First-principles data

Crystal  Symmetry  Case  Theory  Remark  Result  experiment
Sc2AsS  R-3m  -  RPA@PBEsol  doubtful: it includes the strain energy of another functional's geometry  formation energy from the elements -1.80 eV/atom  -
K4HgP2  R-3m  -0.5% biaxial strain in the (11-20) plane  HSE06@PBE  -  computed electronic band gap 1.61 eV  -
lanthanum scandate  P2/c  -  TASK  -  computed minimum direct band gap 4.868 eV  LaScO3 (Pnma): band gap 6.0 eV (onset of optical conductivity)
TiVNb2S8  P-3m1  -  PBEsol+DMFT  -  max. long-lived d moment (PM state) 1.027 μ_B; largest unscreened (instantaneous) d-shell local moment 2.076 μ_B; ratio of the quasiparticle effective mass to the band mass 1.541  -